Simulation summary

Compound & Symmetry & System & Theory & Volume [A^3/atom] & experiment \\
\hline
tetragonal MnCuSb & I$\bar{4}$m2 & +1% (001) biaxial strain & MACE-MPA-0 (machine-learned potential) & 19.2 & - \\
tetragonal Pb$_{5}$NiHf & P4/mmm & - & MACE-MPA-0 (machine-learned potential) & 26.1 & - \\
NdNi2Ge2 & I4/mmm, no. 139 & - & PET-OMat-S (machine-learned potential) & 16.9 & - \\
tetragonal CdPbGeS$_{4}$ & I$\bar{4}$ & +1.2% (001) biaxial strain & PET-OMat-S (machine-learned potential) & 29.7 & - \\
B1 magnesium telluride & - & - & PET-OMat-S+D3(BJ) (machine-learned potential) & 25.4 & MgTe (P63mc): volume = 33.00 Å³/atom (diffraction) \\
β-PtTi & - & - & r2SCAN & 15.8 & volume = 16.26 Å³/atom (diffraction) \\
trigonal Hg$_{2}$Sb$_{2}$Te$_{5}$ & P$\bar{3}$m1 & +2% (0001) biaxial strain & PBE+D3(BJ) & 30.0 & - \\
hexagonal FeMnAs & P$\bar{6}$2m & - & PBE & 13.0 & volume = 13.38 Å³/atom (diffraction) \\